Within AM05, ordered Ni3Ga0.5Al0.5 (P4/mmm) (remark: doubtful: the average over energy may be far from the value at the Fermi level itself, and can even change the other way) is found to have a density of states N(E) averaged over approximately E_F ± 0.2 eV of 1.021 states/eV per atom.

Within SevenNet-l3i5 (machine-learned potential), Hf2Ti3CN4 (R-3m) is found to have a formation energy of -1.60 eV atom⁻¹.

Within PET-OMat-S (machine-learned potential), LaZn2SnAs (P4/nmm) is found to have an elastic constant C44 of 9.96 GPa and a Poisson's ratio ν_H in the Hill approximation of 0.442.

LuIn2GaO6 (R3) was studied in vdW-DF, where its harmonic average of the effective mass of holes over crystal directions equals 2.277 m_e.

Measurements on WP2 (alpha, monoclinic OsGe2-type, C2/m) find a = 8.49, b = 3.162, c = 7.456 Å (single crystal, single-crystal X-ray diffraction, on the paper's own axes). Measurements on unstrained WP2 (α, C2/m) find a density of 9.3 g/cm³. Within GGA-PBEsol, alpha-WP2 (ε_biax = -1% in the (100) plane) is found to have a unit-cell edge length a of 8.479 Å, a unit-cell edge length b of 3.118 Å, a unit-cell edge length c of 7.378 Å, a crystallographic density D_x of 9.550 g/cm3, an average distance from each atom to its closest neighbor of 2.372 Å and a distance from phosphorus to the closest atom in its first coordination shell of 2.187 Å.

YCr2Ga3 (P6/mmm) was studied in GGA-PBE, where its unit-cell edge length a equals 9.374 Å and its unit-cell edge length c equals 4.223 Å.

Experimentally, unstrained GeFe2O4 (Fd-3m) has an ordered moment of 4.05 μB (for Fe, 1.8 K, neutron powder diffraction). GeFe2O4 (Fd-3m) (+1.6% uniaxial strain along [111], other dimensions held) was studied in GGA-PBE, where its density of states N(E) averaged over approximately E_F ± 0.4 eV equals 0.496 states/eV per atom, its spin polarisation of the electronic states near the Fermi level equals -98.73 %, its highest spin moment of any atom equals 3.600 μB, its E_strain equals 1.716 meV per atom and its longitudinal stress in uniaxial tension (+) or compression (−) equals 3.540 GPa.

Within MACE-MPA-0 (machine-learned potential), CoPt2Al2 (Imm2) (remark: without LO-TO splitting) is found to have a highest Γ-point phonon frequency of 364 cm-1.

Within PET-OMat-S (machine-learned potential), NbMoO5 (Amm2) is found to have a volume of 14.1 Å3/atom.

ordered W0.5Mo0.5Se2 (P-6m2) was studied in GGA-PBE (remark: doubtful: it includes the strain energy of another functional's geometry), where its formation energy equals -0.58 eV atom⁻¹.

AuBiO2 (P4mm) was studied in GGA-PBEsol, where its average v_F equals 2.551 10⁵ m/s.

Within PET-OMAD-S (machine-learned potential), gamma-Ba4Ta2O9 (P6_3/m) (+2.4% biaxial strain parallel to (0001), zero out-of-plane strain) is found to have a lowest zone-center optical phonon frequency (negative if imaginary) of 35.58 cm-1.

Within LDA, ordered Cd0.25Zn0.75O (P-4m2) is found to have an average electron effective mass of 0.08 m_e.

ordered W0.5Mo0.5O3 (P2_1) ([100], [010] shear strain component = +3.38%) was studied in GGA-PBEsol, where its average distance from each atom to its closest neighbor equals 1.786 Å and its distance from oxygen to the closest atom in its first coordination shell equals 1.733 Å.

Hf3V2N5 (R-3m) (ε_biax = +1% in the (0001) plane) was studied in GGA-PBEsol, where its out-of-plane strain ε_⊥ for the (0001) orientation equals -0.865 %.

MoP (P6_3/mmc) (starting from the P63/mmc structure) was studied in revTPSS (remark: doubtful: it includes the strain energy of another functional's geometry), where its E − E(WC-type) equals 20.88 meV per atom.